Simulation summary

GaO(CH4N2)(CH4PO3N2)(CH5PO3N2)2(OH)2 (P1) | r²SCAN+rVV10 (remark: the magnetic order is undecided) | magnetic moment 0.04 μB per atom
Na2 S3 Zn2 (P2_1/c) | hybrid DFT (HSE06) | cell volume per atom 21.7 Å^3/atom
(100)-oriented Sc3 Tl1 surface (Pm-3m) | DFT (r2SCAN) | surface formation energy 1.22 J/m^2
CsCl2F (P4/mmm) | r²SCAN+rVV10 | theoretical density 3.13 g/cc
Cd1 Mg2 Se3 (Cc), ion: Co2+, site: Cd | NEVPT2 | Co²⁺ ⁴T_1(F) absorption band energy 0.694 eV | d–d excitation energy to the ⁴T_1(P) state of Co(II) 2.28 eV
Al31 Bi16 Fe1 P16 (C2) | r²SCAN+rVV10 | magnetic moment 0.00 μB per atom
wurtzite ZnO (P63mc), interstitial H | r²SCAN, against HSE06's band edges | formation energy of H_i⁺ at the VBM relative to H2 gas -0.62 eV
Fe7 Ta2 (Fmmm) | DFT (r2SCAN) | magnetic moment 1.68 μB per atom
As2 Ca1 O6 (P-31m) | a hybrid's calculation of manganese's light (HSE06 ΔSCF on r²SCAN+U's structure, scaled to measurement) | Mn²⁺ photoluminescence (PL) energy 2.463 eV
F48 P1 S7 (Im-3m) | rev-vdW-DF2 | formation enthalpy -1.83 eV/atom
(11-20)-oriented Ba1 Ge1 O9 Si3 surface (P-6c2), against: GaN | band alignment in G0W0 (on r²SCAN's bands) | conduction-band discontinuity ΔEC with respect to GaN (one-shot GW) 0.52 eV | hole barrier height Φh from GaN (G0W0) 3.35 eV | G0W0 barrier min(Φe, Φh) for injection from GaN 0.52 eV
(010)-oriented Ba3 O4 Zn1 surface (Pnma) | r²SCAN+rVV10 (remark: from the mean of two faces 0.9 eV apart; about 0.4 eV less on a face of like energy) | IE (semilocal DFT) 3.22 eV | semi-local DFT electron affinity (EA) -0.24 eV